{"formula": "beta-TaNO", "sg": "P21/c", "case": "neutral O vacancy, 24-atom cell, from the pure elements", "xc": "PBE", "E_form [eV]": 5.31}
{"formula": "LaMn2Si2", "sg": "I4/mmm", "case": "(1 0 1) facet, 3.7 Å film", "xc": "r²SCAN", "DOS within ~0.2 eV of EF [states/eV per atom]": 0.799, "degree of spin polarisation around EF [%]": -40.44, "max. atomic spin moment ms [μ_B]": 3.577}
{"formula": "VS2", "sg": "P63/mmc", "xc": "PBE+D3(BJ)", "DOS within ~0.4 eV of EF [states/eV per atom]": 0.501, "degree of spin polarisation around EF [%]": -14.81, "max. atomic spin moment ms [μ_B]": 0.703}
{"formula": "In2AlAs3", "sg": "I-4m2", "case": "(1 0 0) facet, 8.5 Å film", "xc": "LDA", "electron affinity (EA) [eV]": 4.31}
{"formula": "InGaAlN3", "sg": "P3m1", "case": "neutral gallium vacancy defect, under -1.5% of biaxial strain in the (0001) plane (on the ordered crystal's own axes), 24-atom cell", "xc": "PBE", "remark": "doubtful: the moment doesn't fit the electron count, so bands are partly filled on this k-mesh", "total magnetization of the cell [μ_B]": 1.427, "max. atomic spin moment ms [μ_B]": 0.411}
{"formula": "Cu7Zn", "sg": "P2/m", "case": "neutral copper vacancy defect (site 3 of 5), 32-atom cell", "xc": "r²SCAN+rVV10", "DOS within ~0.4 eV of EF [states/eV per atom]": 0.295}
{"formula": "RbF", "sg": "Fm-3m", "xc": "RPBE", "calculated direct band gap [eV]": 6.611, "measured": "band gap = 10.3 eV"}
{"formula": "Pb4TeS3", "sg": "Pm-3m", "xc": "r²SCAN", "volume [Å3/atom]": 28.8}
{"formula": "CdZnTe2", "sg": "Pmn2_1", "case": "(1 0 0) facet, 6.8 Å film", "xc": "PBE0@PBE", "electron affinity (EA) [eV]": 2.94}
{"formula": "LiCoO2", "sg": "P4/mmm", "case": "(1 1 0) facet, 8.3 Å film", "xc": "PBE", "surface energy [J m-2]": 0.23}
{"formula": "LiY3S3Se2", "sg": "P-62m", "xc": "PBEsol", "volume [Å3/atom]": 33.7}
{"formula": "B2 NiAl", "case": "(1 1 0) facet, 12.1 Å film", "xc": "optB86b-vdW", "DOS within ~0.2 eV of EF [states/eV per atom]": 0.470}